Simulation summary

NaCl-type rubidium bromide, at 4 GPa
functional: PW91+SOC
electron band mass: 0.35 mₑ

FeNi7 [Fm-3m, #225]
functional: EAM (force field)
wavenumber of the lowest-lying optical phonon at the Brillouin zone centre (negative if imaginary): 127.2 cm-1

ordered In0.75Ga0.25P [P-43m, #215]
functional: DFT (PBEsol)
ρ_calc: 4.659 g/cc
mean nearest-neighbour distance: 2.443 Å
a: 5.767 Å
mean bond length between the In site and its 4 nearest neighbours: 2.536 Å

hexagonal cupric sulfide
functional: DFT-LDA
formation energy per atom: -0.3 eV per atom
experimental value: formation enthalpy = -53 kJ/mol, or -0.275 eV/atom (hexagonal)

TiCo2Al [P4/mmm, #123]
functional: rSCAN
calculated energy band gap: 0.0 eV

Te [P3121]
functional: PET-MAD-S 1.6+D3(BJ) (machine-learned potential)
C44: 27.72 GPa
Poisson's ratio (Hill): 0.310
v_L (polycrystal): 2.407 km s⁻¹
transverse acoustic velocity v_T in polycrystalline form: 1.263 km s⁻¹
Debye temperature from elastic constants: 128.7 K
experimental value: C44 = 31.4 GPa (trigonal, adiabatic), Poisson's ratio = 0.33 (hexagonal), longitudinal speed of sound = 2610 m/s (hexagonal, 293 K), transverse speed of sound = 1.41 km/s (polycrystal, 98% dense, ultrasonic pulse-echo), Debye temperature = 152 K (calorimetric, low-temperature limit)

CdS (cadmium(II) sulfide) [P3m1, #156]
functional: PET-OMat-S (machine-learned potential)
average volume per atom: 26 Å³ per atom
experimental value: CdS (F-43m): volume = 24.81 Å³/atom (diffraction)

ordered Ga0.625In0.375N [P3m1, #156]
functional: r2SCAN meta-GGA
electron band mass: 0.11 mₑ